Crystal	Symmetry	Case	Theory	Remark	Result	experimental value
Sc₂IrAl	Fm3̄m, cubic	yttrium at the scandium position (Y_Sc), substitution level 1/16	TPSS	-	density of states N(E) averaged over approximately E_F ± 0.4 eV 0.444 states/eV per atom	-
BaMg₄Ge₂Si	P4/mmm, tetragonal	neutral germanium self-interstitial (Geᵢ), calculated in a cell of 32 atoms	DFT (r2SCAN)	-	density of states N(E) averaged over approximately E_F ± 0.4 eV 0.202 states/eV per atom	-
CoAg₂Cu₂	Fmmm, orthorhombic	-	DFT (r2SCAN)	-	density of states N(E) averaged over approximately E_F ± 0.4 eV 0.417 states/eV per atom; spin polarization around the Fermi energy -33.34 %; maximum site-projected spin moment 1.832 μB	-
Hf₂NbZr₃GeSi₂	Amm2, orthorhombic	-	WC	-	density of states N(E) averaged over approximately E_F ± 0.4 eV 0.505 states/eV per atom	-
Nb3WSe8	Cm	-	HSE06+D3(BJ)	-	density of states N(E) averaged over approximately E_F ± 0.4 eV 0.414 states/eV per atom	-
Co₃Si₂Ge	P3̄m1, trigonal	-	MS2	-	density of states N(E) averaged over approximately E_F ± 0.4 eV 0.234 states/eV per atom; spin polarization around the Fermi energy 6.40 %; maximum site-projected spin moment 0.942 μB	-
WTi₃O₈	Pmm2, orthorhombic	neutral oxygen vacancy (V_O) (site 4 of 6), calculated in a cell of 24 atoms	DFT (r2SCAN)	doubtful: the average over energy may be far from the value at the Fermi level itself, and can even change the other way	density of states N(E) averaged over approximately E_F ± 0.4 eV 0.319 states/eV per atom	-
Hf₂TeSe₇	Pm, monoclinic	-	DFT (LDA)	-	density of states N(E) averaged over approximately E_F ± 0.4 eV 0.186 states/eV per atom	-
Sr₂Rh₃CuGa₄	P4̄m2, tetragonal	neutral hydrogen interstitial (Hᵢ), calculated in a cell of 30 atoms	DFT (r2SCAN)	-	density of states N(E) averaged over approximately E_F ± 0.4 eV 0.479 states/eV per atom	-
Sn3Ge5	Pmm2	-	hybrid DFT (HSE06)	-	density of states N(E) averaged over approximately E_F ± 0.4 eV 0.037 states/eV per atom	-
Co₃₅Sb	P6̄m2, hexagonal	-	AM05	-	density of states N(E) averaged over approximately E_F ± 0.4 eV 1.005 states/eV per atom; spin polarization around the Fermi energy -52.79 %; maximum site-projected spin moment 1.648 μB	-
Hf₂Cr₃Si	P6₃/mmc, hexagonal	-	HSE12s	-	density of states N(E) averaged over approximately E_F ± 0.4 eV 0.654 states/eV per atom	-
Pt₂S₂SeTe	Cm, monoclinic	-	r2SCAN+rVV10	doubtful: the average over energy may be far from the value at the Fermi level itself, and can even change the other way	density of states N(E) averaged over approximately E_F ± 0.4 eV 0.180 states/eV per atom	-
Ti2Te3	R-3	-	DFT (r2SCAN)	-	density of states N(E) averaged over approximately E_F ± 0.4 eV 0.735 states/eV per atom	-
MnCu₂O₅	C2/m, monoclinic	neutral copper-on-manganese antisite (Cu_Mn), calculated in a cell of 32 atoms	DFT (r2SCAN)	-	density of states N(E) averaged over approximately E_F ± 0.4 eV 0.518 states/eV per atom	-
La₆As₃BiSb₂	C2/m, monoclinic	-	WC	-	density of states N(E) averaged over approximately E_F ± 0.4 eV 0.194 states/eV per atom	-
L12 FePd₃	Pm3̄m, cubic	-	r2SCAN+rVV10	-	density of states N(E) averaged over approximately E_F ± 0.4 eV 0.713 states/eV per atom; spin polarization around the Fermi energy -45.36 %; maximum site-projected spin moment 3.581 μB	ordered moment 3 μB (for Fe, neutron diffraction)
Zr₄Co₇Ge₆	Im3̄m, cubic	silver at the zirconium position (Ag_Zr), substitution level 1/8	vdW-DF2	-	density of states N(E) averaged over approximately E_F ± 0.4 eV 0.544 states/eV per atom	-
Ba₂ScSnO₆	Fm3̄m, cubic	bismuth at the tin position (Bi_Sn), substitution level 1/4	hybrid DFT (HSE06)	-	density of states N(E) averaged over approximately E_F ± 0.4 eV 0.542 states/eV per atom	-
W10GeSi5	C2	-	DFT-PBEsol	-	density of states N(E) averaged over approximately E_F ± 0.4 eV 0.575 states/eV per atom	-
Ba₃Ag₈Ga₃	P1̄, triclinic	-	r2SCAN-L	-	density of states N(E) averaged over approximately E_F ± 0.4 eV 0.501 states/eV per atom	-
TiNi₂Si₂	I4/mmm, tetragonal	-	WC	-	density of states N(E) averaged over approximately E_F ± 0.4 eV 0.683 states/eV per atom	-
Cu₃AsTe₄	I4̄2m, tetragonal	germanium at the arsenic position (Ge_As), substitution level 1/4	DFT (r2SCAN)	-	density of states N(E) averaged over approximately E_F ± 0.4 eV 0.370 states/eV per atom	-
Fe₃Al	Fm3̄m, cubic	cobalt at the aluminum position (Co_Al), substitution level 1/8	DFT-PBEsol	-	density of states N(E) averaged over approximately E_F ± 0.4 eV 1.023 states/eV per atom; spin polarization around the Fermi energy -15.35 %; total spin moment m_s of the cell 49.15 μB; maximum site-projected spin moment 2.346 μB	-